Relaxed structures from a DFT study of interstitial Co in Bi2Te3 (R-3m)

They can include metastable forms and reference structures, such as a clean host or a free molecule. Learned potentials proposed many of the starting structures, and made any amorphous part.

A periodic cell (Bi20CoTe30, charge +3, net moment 2 μB), relaxed in DD-RSH-CAM:
51
Lattice="-10.9873 3.8061 0 -2.1975 6.3435 -10.4599 -2.1975 -8.8809 -10.4599" pbc="T T T"
Bi -13.15 -0.008 -18.879
Bi -8.754 -0.018 -18.846
Te -13.203 2.52 -17.155
Te -10.976 -1.276 -17.09
Te -6.604 -1.305 -17.095
Te -13.19 -2.489 -14.31
Te -8.815 -2.46 -14.305
Te -4.394 -2.445 -14.309
Te -10.995 1.32 -14.334
Te -13.154 5.124 -14.305
Te -6.601 1.354 -14.193
Te -8.73 5.108 -14.239
Bi -6.613 -3.742 -12.594
Bi -13.234 0.031 -12.608
Bi -10.993 3.795 -12.592
Bi -11.015 -3.758 -12.523
Bi -8.897 0.016 -12.545
Bi -4.346 0.035 -12.497
Bi -13.123 7.564 -12.513
Bi -6.578 3.832 -12.311
Te -8.782 -5.051 -10.497
Te -4.411 -5.079 -10.528
Te -11.021 -1.234 -10.459
Te -6.614 -1.23 -10.514
Te -13.159 2.561 -10.512
Te -10.948 6.35 -10.484
Te -2.198 -8.864 -10.445
Te -4.367 2.54 -10.429
Te -8.81 2.554 -10.43
Te -6.57 6.388 -10.414
Bi -4.403 -2.522 -8.63
Bi -2.232 -6.442 -8.47
Bi -8.844 -2.448 -8.43
Bi -10.977 1.32 -8.35
Bi -6.635 1.273 -8.445
Bi -2.083 1.292 -8.397
Bi -8.734 5.086 -8.335
Bi -4.369 5.053 -8.348
Te -6.603 -3.772 -6.706
Te -2.252 -3.799 -6.704
Te -4.379 -0.044 -6.749
Te -8.816 -0.007 -6.637
Te -10.972 3.795 -6.608
Te -6.588 3.754 -6.634
Te -2.166 3.768 -6.637
Co -4.39 -2.516 -5.24
Te -2.18 -1.263 -3.776
Te -8.765 2.595 -3.787
Te -4.377 2.616 -3.845
Bi -2.227 1.327 -2.095
Bi -6.552 1.407 -2.013

A periodic cell (Bi20CoTe30, charge -3), relaxed in DD-RSH-CAM with forces of up to 0.11 eV/Å left:
51
Lattice="-10.9873 3.8061 0 -2.1975 6.3435 -10.4599 -2.1975 -8.8809 -10.4599" pbc="T T T"
Te -15.322 1.259 -20.842
Bi -13.197 -0.131 -18.852
Bi -8.736 0.004 -18.873
Te -13.255 2.492 -17.181
Te -10.916 -1.285 -17.084
Te -6.535 -1.312 -17.13
Te -4.434 -2.504 -14.397
Te -11.027 1.294 -14.369
Te -13.097 -2.63 -14.294
Te -8.789 -2.499 -14.278
Te -6.751 1.393 -14.326
Te -13.182 5.2 -14.306
Bi -13.277 0.04 -12.707
Bi -11.064 3.85 -12.659
Bi -6.572 -3.823 -12.579
Bi -8.885 0.02 -12.561
Bi -4.448 0.112 -12.619
Bi -10.941 -3.734 -12.4
Bi -6.669 3.748 -12.427
Bi -13.109 7.689 -12.38
Te -2.352 -1.332 -10.741
Te -6.646 -1.242 -10.553
Te -4.392 -5.066 -10.515
Te -11.08 -1.18 -10.493
Te -4.399 2.495 -10.542
Te -8.857 2.561 -10.458
Te -8.738 -5.108 -10.446
Te -10.931 6.232 -10.449
Te -6.481 6.298 -10.338
Bi -4.499 -2.609 -8.486
Bi -8.917 -2.473 -8.469
Bi -2.156 0.836 -8.461
Bi -6.746 1.228 -8.518
Bi -2.225 -6.36 -8.377
Bi -11.302 1.728 -8.259
Bi -4.281 4.921 -8.308
Bi -8.678 5.095 -8.284
Te -6.713 -3.791 -6.734
Te -4.484 -0.093 -6.717
Te -8.868 -0.009 -6.72
Te -2.125 3.585 -6.671
Te -2.31 -3.624 -6.588
Te -6.522 3.677 -6.634
Co -1.945 -0.971 -6.303
Te -10.555 3.936 -6.085
Te -6.592 -1.215 -3.836
Te -4.311 2.508 -3.784
Te -2.179 -1.288 -3.707
Te -8.637 2.529 -3.664
Bi -6.551 1.193 -1.972
Bi -2.122 1.267 -2.048

A periodic cell (Bi20CoTe30, charge -3, net moment 2 μB), relaxed in DD-RSH-CAM with forces of up to 0.14 eV/Å left:
51
Lattice="-10.9873 3.8061 0 -2.1975 6.3435 -10.4599 -2.1975 -8.8809 -10.4599" pbc="T T T"
Te -15.304 1.292 -20.826
Bi -8.722 -0.033 -18.88
Bi -13.152 -0.114 -18.843
Te -6.522 -1.365 -17.113
Te -10.9 -1.283 -17.084
Te -13.246 2.454 -17.147
Te -4.432 -2.573 -14.377
Te -11.075 1.286 -14.378
Te -6.757 1.387 -14.363
Te -13.091 -2.575 -14.256
Te -8.777 -2.546 -14.307
Te -13.266 5.213 -14.326
Bi -11.117 3.83 -12.677
Bi -6.564 -3.833 -12.576
Bi -13.292 0.008 -12.636
Bi -8.917 0.024 -12.579
Bi -4.474 0.14 -12.645
Bi -6.691 3.748 -12.514
Bi -10.91 -3.711 -12.382
Bi -13.048 7.712 -12.344
Te -2.37 -1.265 -10.65
Te -6.702 -1.249 -10.559
Te -4.522 2.515 -10.633
Te -8.923 2.553 -10.558
Te -4.392 -5.052 -10.487
Te -11.075 -1.214 -10.496
Te -8.745 -5.156 -10.425
Te -10.96 6.205 -10.42
Te -6.431 6.268 -10.309
Bi -6.76 1.268 -8.558
Bi -8.904 -2.506 -8.48
Bi -4.527 -2.537 -8.499
Bi -2.256 1.064 -8.475
Bi -11.232 1.471 -8.418
Bi -2.229 -6.382 -8.31
Bi -4.269 4.899 -8.32
Bi -8.711 5.053 -8.251
Te -8.98 0.03 -6.789
Te -4.565 -0.037 -6.755
Te -6.707 -3.79 -6.723
Te -6.502 3.67 -6.657
Te -2.342 -3.53 -6.597
Te -2.101 3.556 -6.621
Co -1.7 -0.813 -6.361
Te -10.292 3.935 -5.961
Te -6.7 -1.222 -3.901
Te -2.153 -1.231 -3.688
Te -4.315 2.469 -3.739
Te -8.579 2.475 -3.594
Bi -6.511 1.119 -1.96
Bi -2.092 1.28 -1.973

A periodic cell (Bi20CoTe30, charge -2, net moment 1 μB), relaxed in DD-RSH-CAM:
51
Lattice="-10.9873 3.8061 0 -2.1975 6.3435 -10.4599 -2.1975 -8.8809 -10.4599" pbc="T T T"
Bi -13.156 -0.029 -18.865
Bi -8.75 0.053 -18.876
Te -6.591 -1.338 -17.169
Te -13.218 2.49 -17.165
Te -10.942 -1.266 -17.115
Te -4.408 -2.538 -14.361
Te -13.177 5.067 -14.382
Te -13.155 -2.529 -14.348
Te -8.768 -2.484 -14.297
Te -10.984 1.311 -14.327
Te -6.653 1.349 -14.285
Te -8.746 5.103 -14.25
Bi -6.589 -3.785 -12.555
Bi -13.208 0.044 -12.614
Bi -4.382 0.005 -12.626
Bi -11.056 3.805 -12.598
Bi -10.985 -3.694 -12.485
Bi -8.812 -0.007 -12.516
Bi -13.071 7.626 -12.502
Bi -6.674 3.759 -12.406
Te -2.266 -1.287 -10.611
Te -8.777 -5.06 -10.487
Te -4.364 -4.987 -10.457
Te -11.038 -1.26 -10.504
Te -6.585 -1.252 -10.512
Te -4.344 2.465 -10.475
Te -8.908 2.506 -10.387
Te -10.955 6.28 -10.438
Te -6.574 6.329 -10.411
Bi -2.216 -6.49 -8.496
Bi -6.718 1.24 -8.514
Bi -8.802 -2.497 -8.432
Bi -2.132 1.149 -8.397
Bi -4.385 4.98 -8.417
Bi -8.761 5.086 -8.351
Bi -4.269 -2.449 -8.331
Bi -11.299 1.272 -8.3
Te -6.609 -3.777 -6.694
Te -8.872 -0.019 -6.677
Te -6.581 3.713 -6.675
Te -2.175 3.721 -6.69
Te -4.484 0.174 -6.505
Te -2.223 -4.034 -6.398
Co -2.123 -1.295 -6.397
Te -10.84 4.039 -6.234
Te -8.722 2.56 -3.832
Te -4.357 2.575 -3.82
Te -2.2 -1.26 -3.634
Bi -6.584 1.267 -2.075
Bi -2.159 1.406 -2.03
Te -10.958 3.758 -0.04

A periodic cell (Bi20CoTe30, charge +4, net moment 1 μB), relaxed in DD-RSH-CAM:
51
Lattice="-10.9873 3.8061 0 -2.1975 6.3435 -10.4599 -2.1975 -8.8809 -10.4599" pbc="T T T"
Bi -13.164 -0.004 -18.866
Bi -8.764 -0.027 -18.838
Te -10.988 -1.271 -17.083
Te -6.618 -1.311 -17.084
Te -13.213 2.525 -17.132
Te -13.177 -2.494 -14.319
Te -8.794 -2.47 -14.308
Te -4.374 -2.458 -14.309
Te -10.986 1.309 -14.332
Te -13.146 5.12 -14.317
Te -6.593 1.358 -14.19
Te -8.714 5.102 -14.249
Bi -6.598 -3.748 -12.586
Bi -13.218 0.023 -12.601
Bi -10.985 3.796 -12.597
Bi -11.002 -3.761 -12.536
Bi -8.894 0.013 -12.545
Bi -4.334 0.032 -12.508
Bi -13.125 7.576 -12.538
Bi -6.572 3.831 -12.299
Te -8.78 -5.061 -10.497
Te -4.406 -5.094 -10.523
Te -11.007 -1.244 -10.453
Te -6.611 -1.232 -10.501
Te -13.156 2.563 -10.513
Te -10.961 6.36 -10.489
Te -2.201 -8.854 -10.444
Te -4.37 2.541 -10.441
Te -8.813 2.552 -10.429
Te -6.575 6.403 -10.419
Bi -4.409 -2.522 -8.642
Bi -2.246 -6.444 -8.449
Bi -8.843 -2.461 -8.405
Bi -6.647 1.277 -8.434
Bi -2.087 1.296 -8.397
Bi -4.383 5.057 -8.356
Bi -10.983 1.319 -8.344
Bi -8.75 5.093 -8.341
Te -4.389 -0.048 -6.752
Te -6.593 -3.765 -6.682
Te -2.267 -3.793 -6.692
Te -8.822 -0.004 -6.625
Te -10.982 3.806 -6.61
Te -6.607 3.768 -6.633
Te -2.187 3.779 -6.634
Co -4.391 -2.517 -5.239
Te -4.364 2.62 -3.858
Te -2.19 -1.269 -3.8
Te -8.755 2.591 -3.81
Bi -2.217 1.337 -2.103
Bi -6.538 1.41 -2.034

A periodic cell (Bi20CoTe30, charge -1, net moment 2 μB), relaxed in DD-RSH-CAM:
51
Lattice="-10.9873 3.8061 0 -2.1975 6.3435 -10.4599 -2.1975 -8.8809 -10.4599" pbc="T T T"
Bi -13.163 -0.058 -18.853
Bi -8.764 0.027 -18.883
Te -6.59 -1.324 -17.162
Te -10.936 -1.28 -17.126
Te -13.239 2.483 -17.147
Te -13.124 -2.55 -14.378
Te -8.75 -2.516 -14.297
Te -4.382 -2.516 -14.289
Te -10.992 1.303 -14.279
Te -13.177 5.075 -14.32
Te -6.631 1.331 -14.24
Te -8.769 5.104 -14.212
Bi -13.204 0.026 -12.57
Bi -4.41 0.001 -12.567
Bi -11.04 3.824 -12.566
Bi -6.586 -3.809 -12.536
Bi -10.98 -3.685 -12.483
Bi -8.845 -0.013 -12.543
Bi -13.122 7.614 -12.494
Bi -6.674 3.761 -12.396
Te -8.784 -5.061 -10.47
Te -4.369 -5.024 -10.47
Te -6.612 -1.273 -10.468
Te -2.256 -1.299 -10.534
Te -11.021 -1.226 -10.448
Te -8.871 2.504 -10.426
Te -4.353 2.481 -10.442
Te -10.964 6.308 -10.446
Te -6.554 6.355 -10.444
Bi -2.197 -6.491 -8.498
Bi -6.682 1.25 -8.475
Bi -8.853 -2.501 -8.42
Bi -4.414 -2.525 -8.405
Bi -2.104 1.141 -8.401
Bi -4.369 5.002 -8.402
Bi -8.722 5.098 -8.397
Bi -11.2 1.34 -8.319
Te -2.3 -3.962 -6.68
Te -6.64 -3.812 -6.687
Te -8.897 0.009 -6.689
Te -6.587 3.738 -6.677
Te -2.192 3.732 -6.686
Te -4.473 0.036 -6.589
Co -2.01 -1.251 -6.369
Te -10.83 4.129 -6.32
Te -8.749 2.601 -3.764
Te -4.354 2.572 -3.832
Te -2.213 -1.271 -3.656
Bi -6.575 1.302 -2.052
Bi -2.134 1.344 -2.102
Te -10.949 3.748 -0.051

A periodic cell (Bi20CoTe30, charge -1, net moment 2 μB), relaxed in DD-RSH-CAM:
51
Lattice="-10.9873 3.8061 0 -2.1975 6.3435 -10.4599 -2.1975 -8.8809 -10.4599" pbc="T T T"
Bi -13.205 -0.092 -18.858
Bi -8.789 -0.007 -18.882
Te -13.256 2.487 -17.151
Te -6.597 -1.326 -17.124
Te -10.939 -1.248 -17.101
Te -8.79 -2.507 -14.322
Te -4.427 -2.486 -14.323
Te -11.033 1.321 -14.327
Te -6.669 1.362 -14.273
Te -13.199 5.123 -14.316
Te -8.805 5.092 -14.264
Te -13.133 -2.435 -14.248
Bi -6.624 -3.818 -12.578
Bi -8.868 0.017 -12.588
Bi -4.455 0.039 -12.575
Bi -13.272 0.062 -12.556
Bi -11.033 3.816 -12.603
Bi -13.057 7.576 -12.492
Bi -10.963 -3.686 -12.43
Bi -6.643 3.764 -12.393
Te -2.305 -1.249 -10.554
Te -8.783 -5.093 -10.462
Te -4.413 -5.048 -10.505
Te -11.045 -1.258 -10.506
Te -6.658 -1.262 -10.526
Te -8.864 2.533 -10.47
Te -4.427 2.515 -10.503
Te -13.147 10.102 -10.468
Te -10.943 6.266 -10.418
Te -6.504 6.325 -10.399
Bi -2.237 -6.466 -8.487
Bi -4.504 -2.55 -8.49
Bi -6.711 1.255 -8.517
Bi -8.885 -2.522 -8.441
Bi -2.17 1.031 -8.413
Bi -11.197 1.375 -8.411
Bi -4.354 4.981 -8.356
Bi -8.742 5.083 -8.272
Te -2.318 -3.86 -6.747
Te -6.675 -3.819 -6.707
Te -4.461 -0.081 -6.691
Te -8.926 0.015 -6.748
Te -2.172 3.651 -6.667
Te -6.545 3.684 -6.65
Co -1.665 -1.026 -6.397
Te -10.482 4.153 -5.98
Te -4.355 2.536 -3.803
Te -2.158 -1.244 -3.674
Te -8.667 2.52 -3.711
Bi -6.569 1.204 -2.013
Bi -2.163 1.331 -2.033

A periodic cell (Bi20CoTe30, net moment 3 μB), relaxed in DD-RSH-CAM:
51
Lattice="-10.9873 3.8061 0 -2.1975 6.3435 -10.4599 -2.1975 -8.8809 -10.4599" pbc="T T T"
Bi -13.172 -0.03 -18.883
Bi -8.769 -0.034 -18.848
Te -10.996 -1.298 -17.121
Te -6.617 -1.324 -17.111
Te -13.209 2.49 -17.138
Te -13.17 -2.505 -14.263
Te -8.778 -2.485 -14.268
Te -4.364 -2.481 -14.27
Te -10.975 1.312 -14.266
Te -13.151 5.108 -14.274
Te -8.749 5.103 -14.261
Te -6.582 1.31 -14.212
Bi -10.996 -3.774 -12.503
Bi -6.585 -3.763 -12.549
Bi -13.197 0.009 -12.545
Bi -8.831 -0.001 -12.503
Bi -4.368 0.037 -12.5
Bi -10.994 3.8 -12.543
Bi -13.165 7.608 -12.529
Bi -6.584 3.833 -12.433
Te -8.784 -5.071 -10.472
Te -4.405 -5.102 -10.493
Te -6.596 -1.261 -10.47
Te -13.177 2.539 -10.482
Te -4.383 2.531 -10.454
Te -2.198 6.341 -10.456
Te -10.972 6.355 -10.48
Te -10.996 -1.279 -10.446
Te -8.791 2.537 -10.443
Te -6.577 6.373 -10.432
Bi -4.395 -2.562 -8.489
Bi -2.218 -6.415 -8.409
Bi -8.805 -2.532 -8.4
Bi -6.615 1.232 -8.426
Bi -10.974 1.275 -8.381
Bi -2.149 1.271 -8.423
Bi -4.397 5.035 -8.378
Bi -8.771 5.068 -8.38
Te -2.228 -3.837 -6.664
Te -8.817 -0.035 -6.651
Te -4.399 -0.035 -6.712
Te -10.994 3.764 -6.659
Te -6.616 3.751 -6.656
Te -2.206 3.755 -6.658
Te -6.594 -3.806 -6.629
Co -4.388 -2.535 -5.246
Te -2.192 -1.268 -3.836
Te -8.758 2.589 -3.789
Te -4.363 2.596 -3.815
Bi -6.566 1.338 -2.061
Bi -2.213 1.305 -2.077

A periodic cell (Bi20CoTe30, net moment 3 μB), relaxed in DD-RSH-CAM:
51
Lattice="-10.9873 3.8061 0 -2.1975 6.3435 -10.4599 -2.1975 -8.8809 -10.4599" pbc="T T T"
Bi -13.161 -0.021 -18.888
Bi -8.783 -0.018 -18.838
Te -10.988 -1.305 -17.131
Te -6.631 -1.315 -17.119
Te -13.224 2.512 -17.146
Te -13.179 -2.498 -14.254
Te -8.797 -2.483 -14.274
Te -4.38 -2.473 -14.286
Te -10.984 1.323 -14.289
Te -13.152 5.123 -14.264
Te -6.583 1.334 -14.129
Bi -6.59 -3.758 -12.568
Bi -13.202 0.014 -12.561
Bi -10.994 3.797 -12.566
Bi -11.007 -3.783 -12.498
Bi -8.875 -0.016 -12.499
Bi -4.357 0.034 -12.484
Bi -13.144 7.616 -12.518
Bi -6.569 3.875 -12.282
Te -8.784 -5.066 -10.482
Te -4.418 -5.144 -10.538
Te -11.016 -1.288 -10.451
Te -6.619 -1.246 -10.489
Te -13.158 2.547 -10.486
Te -10.952 6.363 -10.475
Te -8.809 2.529 -10.438
Te -4.362 2.517 -10.436
Te -2.198 6.336 -10.445
Te -6.564 6.415 -10.388
Bi -4.411 -2.607 -8.646
Bi -2.239 -6.421 -8.421
Bi -8.825 -2.541 -8.41
Bi -6.625 1.235 -8.442
Bi -10.973 1.279 -8.36
Bi -2.105 1.285 -8.427
Bi -4.393 5.029 -8.359
Bi -8.767 5.063 -8.364
Te -4.398 -0.061 -6.797
Te -2.266 -3.826 -6.659
Te -8.816 -0.048 -6.661
Te -2.185 3.754 -6.653
Te -6.557 -3.733 -6.59
Te -6.6 3.743 -6.64
Te -10.985 3.752 -6.636
Co -4.389 -2.536 -5.241
Te -2.228 -1.343 -3.875
Te -6.515 -1.251 -3.807
Te -8.744 2.565 -3.781
Te -4.35 2.587 -3.807
Bi -2.198 1.288 -2.088
Bi -6.545 1.346 -2.048

A periodic cell (Bi20CoTe30, charge +2, net moment 3 μB), relaxed in HSE06 with forces of up to 0.12 eV/Å left:
51
Lattice="-10.9873 3.8061 0 -2.1975 6.3435 -10.4599 -2.1975 -8.8809 -10.4599" pbc="T T T"
Bi -13.122 -0.035 -18.883
Bi -8.743 0.012 -18.866
Te -10.943 -1.303 -17.16
Te -6.569 -1.323 -17.167
Te -13.193 2.475 -17.197
Te -13.117 -2.478 -14.281
Te -8.748 -2.508 -14.318
Te -4.35 -2.483 -14.28
Te -10.947 1.311 -14.309
Te -6.568 1.304 -14.267
Te -13.14 5.101 -14.306
Bi -10.927 -3.799 -12.552
Bi -6.578 -3.774 -12.574
Bi -8.79 -0.02 -12.606
Bi -13.147 0.06 -12.562
Bi -11.002 3.822 -12.62
Bi -4.399 -0.007 -12.528
Bi -6.699 3.738 -12.485
Bi -13.02 7.499 -12.517
Te -13.148 -5.066 -10.466
Te -8.752 -5.085 -10.503
Te -4.373 -5.034 -10.49
Te -10.97 -1.297 -10.509
Te -6.578 -1.271 -10.509
Te -13.162 2.539 -10.51
Te -4.358 2.543 -10.491
Te -10.913 6.316 -10.49
Te -6.549 6.344 -10.452
Te -8.81 2.49 -10.446
Bi -2.174 -6.554 -8.587
Bi -6.698 1.316 -8.595
Bi -4.433 -2.521 -8.486
Bi -10.998 1.18 -8.477
Bi -2.169 1.3 -8.525
Bi -8.6 5.174 -8.527
Bi -8.786 -2.571 -8.438
Bi -4.351 5.03 -8.39
Te -8.786 -0.041 -6.756
Te -10.973 3.741 -6.77
Te -6.592 -3.827 -6.708
Te -2.235 -3.817 -6.685
Te -4.385 -0.033 -6.73
Te -2.162 3.746 -6.709
Te -6.586 3.755 -6.747
Co -2.186 -1.296 -5.988
Te -6.541 -1.232 -3.81
Te -8.729 2.557 -3.809
Te -4.325 2.597 -3.829
Te -2.165 -1.247 -3.429
Bi -6.526 1.308 -2.099
Bi -2.123 1.495 -2.048

A periodic cell (Bi20CoTe30, charge +2, atomic moments summing to 2.6 μB), relaxed in r2SCAN+rVV10 with forces of up to 0.11 eV/Å left:
51
Lattice="-10.9873 3.8061 0 -2.1975 6.3435 -10.4599 -2.1975 -8.8809 -10.4599" pbc="T T T"
Te -4.418 -2.541 -20.87
Bi -13.185 0.002 -18.838
Bi -8.787 0.017 -18.77
Te -11.009 -1.311 -17.091
Te -13.233 2.485 -17.064
Te -6.635 -1.317 -17.042
Te -8.839 2.511 -17.042
Te -13.14 -2.547 -14.287
Te -8.79 -2.512 -14.228
Te -4.386 -2.482 -14.208
Te -11.016 1.307 -14.238
Te -6.635 1.31 -14.245
Te -13.225 5.133 -14.239
Te -8.793 5.139 -14.204
Bi -6.599 -3.778 -12.484
Bi -8.836 -0.003 -12.507
Bi -4.457 0.037 -12.496
Bi -11.033 3.845 -12.536
Bi -10.945 -3.813 -12.431
Bi -13.205 0.167 -12.362
Bi -6.733 3.742 -12.428
Bi -13.221 7.58 -12.412
Te -2.238 -1.286 -10.46
Te -8.832 2.542 -10.466
Te -6.585 6.395 -10.469
Te -8.802 -5.069 -10.412
Te -4.411 -5.061 -10.418
Te -11.014 -1.31 -10.43
Te -6.635 -1.261 -10.42
Te -4.46 2.56 -10.429
Te -11.021 6.334 -10.431
Bi -4.451 -2.539 -8.357
Bi -11.06 1.095 -8.405
Bi -6.66 1.238 -8.368
Bi -2.33 1.354 -8.395
Bi -8.712 5.118 -8.416
Bi -2.232 -6.394 -8.345
Bi -8.814 -2.565 -8.341
Bi -4.389 5.059 -8.304
Te -11.024 3.777 -6.889
Te -2.266 -3.855 -6.608
Te -8.861 -0.051 -6.617
Te -4.455 -0.02 -6.633
Te -6.642 3.764 -6.625
Te -2.236 3.764 -6.599
Co -10.996 3.826 -4.384
Te -2.196 -1.195 -3.768
Te -8.812 2.585 -3.79
Te -4.393 2.579 -3.743
Bi -2.188 1.361 -1.979
Bi -6.52 1.251 -1.902

A periodic cell (Bi20CoTe30, charge +2, atomic moments summing to 2.6 μB), relaxed in r2SCAN+rVV10 with forces of up to 0.11 eV/Å left:
51
Lattice="-10.9873 3.8061 0 -2.1975 6.3435 -10.4599 -2.1975 -8.8809 -10.4599" pbc="T T T"
Bi -13.127 -0.03 -18.876
Bi -8.752 0.006 -18.864
Te -13.196 2.485 -17.165
Te -10.953 -1.309 -17.131
Te -6.571 -1.315 -17.141
Te -13.123 -2.483 -14.307
Te -8.745 -2.51 -14.343
Te -4.347 -2.481 -14.307
Te -10.947 1.318 -14.336
Te -6.558 1.309 -14.296
Te -13.143 5.11 -14.331
Bi -10.93 -3.805 -12.561
Bi -6.576 -3.779 -12.58
Bi -8.785 -0.016 -12.615
Bi -13.145 0.055 -12.57
Bi -10.995 3.829 -12.623
Bi -4.391 0 -12.54
Bi -6.68 3.752 -12.5
Bi -13.04 7.52 -12.522
Te -13.152 -5.066 -10.465
Te -8.754 -5.083 -10.501
Te -4.375 -5.041 -10.489
Te -10.968 -1.291 -10.505
Te -6.579 -1.273 -10.509
Te -13.156 2.542 -10.509
Te -4.355 2.546 -10.488
Te -10.918 6.322 -10.484
Te -6.558 6.339 -10.452
Te -8.795 2.487 -10.448
Bi -2.179 -6.517 -8.561
Bi -6.667 1.301 -8.563
Bi -4.429 -2.527 -8.496
Bi -10.988 1.177 -8.49
Bi -2.167 1.295 -8.51
Bi -8.632 5.151 -8.502
Bi -8.783 -2.572 -8.43
Bi -4.356 5.033 -8.383
Te -6.585 -3.828 -6.686
Te -2.228 -3.815 -6.652
Te -8.782 -0.041 -6.724
Te -4.372 -0.042 -6.683
Te -10.99 3.732 -6.709
Te -6.59 3.747 -6.708
Te -2.165 3.747 -6.681
Co -2.191 -1.305 -6.04
Te -4.329 2.592 -3.858
Te -6.537 -1.223 -3.839
Te -8.734 2.562 -3.837
Te -2.163 -1.248 -3.521
Bi -6.527 1.307 -2.098
Bi -2.132 1.462 -2.057
